Q: What does r2SCAN meta-GGA give for Ga2AlAsSe3 in Cm?
A: The bulk modulus is 44 GPa.

Task: estimate the HSE06 hybrid DFT result for SrZn₂O₃ in Immm, orthorhombic.
Answer: lattice thermal conductivity along a at 300 K by the Boltzmann equation in HSE06 4.04 W/(m K), lattice thermal conductivity along b at 300 K by the Boltzmann equation in HSE06 4.33 W/(m K), lattice thermal conductivity along c at 300 K by the Boltzmann equation in HSE06 3.64 W/(m K), free path beyond which half of the heat is carried at 300 K by the Boltzmann equation in HSE06 12.4 nm, mean lattice thermal conductivity with one isotope of each element at 300 K by the Boltzmann equation in HSE06 4.02 W/(m K) and share of the heat-carrying phonons' scattering that is by four-phonon collisions at 300 K by the Boltzmann equation in HSE06 12.7 %

Task: estimate the Eliashberg theory (on r²SCAN's linear response, with PBEsol's spin-orbit correction) result for Ta₃Te₂ in I4/mmm, tetragonal.
Answer: product of λ and the phonons' mean square energy in r2SCAN, with any correction for spin-orbit coupling 103 meV² and logarithmic mean energy of the phonons that couple in r2SCAN, with any correction for spin-orbit coupling 11.8 meV

Task: estimate the HSE06 hybrid DFT result for ErHSe in P6̄m2, hexagonal (remark: 4f levels left out).
Answer: calculated least direct gap 2.73 eV and calculated band gap with spin-orbit coupling 2.20 eV

Q: What does HSE06 hybrid DFT give for CuPt-ordered GaAs₀.₅P₀.₅?
A: The calculated band gap is 1.92 eV.
As measured, GaAs0.5P0.5 (alloy, F-43m) has a band gap of 2.0 eV (300 K).

Q: What does r2SCAN meta-GGA give for Ta₄CN (011̄1) in P3̄m1, trigonal?
A: The work function is 4.39 eV.

Q: What does r2SCAN meta-GGA give for ScHfSi2 in Amm2?
A: The lowest plasma frequency of any direction is 2.73 eV, the highest plasma frequency of any direction is 4.59 eV, the plasma frequency along a is 4.59 eV, the plasma frequency along b is 2.73 eV, the plasma frequency along c is 2.94 eV and the root-mean-square Fermi velocity is 4.74 10⁵ m/s.

Task: estimate the r²SCAN+rVV10 result for YScSe₃ in Pnma, orthorhombic (temperature: 300).
Answer: lattice thermal conductivity along c at 300 K by the Boltzmann equation in r2SCAN 1.72 W/(m K)

Task: estimate the phonons at Γ and the response to a field (r²SCAN+rVV10) result for ordered MgSe₀.₅S₀.₅ in P4̄m2, tetragonal.
Answer: static permittivity, as AMSET was given it 6.4 and polar phonon's effective energy 48 meV

Task: estimate the optB86b-vdW result for Y₂CH₂ in P3̄m1, trigonal.
Answer: density 4.63 g/cm³, energy above competing phases 2 meV/atom and states at Fermi level 0.09 per eV per atom

Q: What does isotropic Eliashberg theory in r²SCAN give for Sc₂RuSi₂ in C2/m, monoclinic?
A: The superconducting temperature by isotropic Eliashberg theory in r2SCAN, with any correction for spin-orbit coupling is 0.5 K.

Q: What does Boltzmann equation in r²SCAN, with Y's mass set to 20 give for Y₂Mn₂O₇ in Fd3̄m, cubic (temperature: 300, grain: 20, mass of: Y, mass: 20.0) (remark: without scattering by spins)?
A: The lattice thermal conductivity along b at 300 K by the Boltzmann equation in r2SCAN, with one element's mass changed is 8.49 W/(m K), the lattice thermal conductivity along c at 300 K by the Boltzmann equation in r2SCAN, with one element's mass changed is 8.49 W/(m K) and the mean lattice thermal conductivity in grains of 20 nm at 300 K by the Boltzmann equation in r2SCAN, with one element's mass changed is 3.57 W/(m K).

Q: What does DD-r²SCANH give for PrGaO3 in Pnma (remark: 4f levels left out)?
A: The calculated band gap is 6.52 eV.

Task: estimate the HSE06 hybrid DFT result for CaGeO3 in P-1.
Answer: calculated least direct gap 5.22 eV

Q: What does r2SCAN meta-GGA give for TiTa₃B₄ in Cm, monoclinic?
A: The calculated band gap is 0.00 eV.

Task: estimate the r²SCAN+rVV10 result for AgCd₂GaSe₂S₂ (010) in Cm, monoclinic.
Answer: ionization energy 5.82 eV

Q: What does r2SCAN meta-GGA give for DyTiSi in P4/nmm, tetragonal (remark: 4f moments left out)?
A: The largest atomic moment is 0.69 μB, the magnetisation is 0.09 T, the size of the spin polarisation at Fermi level is 29 % and the lead of parallel spins over the best other order is 37 meV per magnetic atom.
Experiment gives it an ordered moment of 9.4 μB (for Dy, give or take 0.3, at 2 K, by neutron diffraction, on a powder).

Q: What does r2SCAN meta-GGA give for CsHgTl₄ in P6̄m2, hexagonal?
A: The net magnetic moment is 0.00 μB/atom.

Task: estimate the r2SCAN meta-GGA result for RbCuPdSe₅ in P2₁/m, monoclinic.
Answer: net magnetic moment 0.00 μB/atom

Task: estimate the isotropic Eliashberg theory in r²SCAN result for La₅N₄H in C2/m, monoclinic.
Answer: superconducting temperature by isotropic Eliashberg theory in r2SCAN, with any correction for spin-orbit coupling 1.0 K

Task: estimate the r2SCAN meta-GGA result for Mo₅Ge₃ in I4/mcm, tetragonal.
Answer: net magnetic moment 0.00 μB/atom

Q: What does r²SCAN+DMFT at 600 K with no U on the anions, paramagnetic, from the conductivity under 0.5 eV give for VReO4 in C2/m?
A: The plasma energy of the conductivity under 0.5 eV by DMFT is 3.16 eV.

Task: estimate the r²SCAN+U result for P2-sodium cobalt oxide.
Answer: formation energy -1.52 eV/atom

Task: estimate the r²SCAN+rVV10 result for KAuTe in P6₃/mmc, hexagonal.
Answer: density 6.63 g/cm³, energy above competing phases -50 meV/atom, cohesive energy 3.12 eV/atom and states at Fermi level 0.02 per eV per atom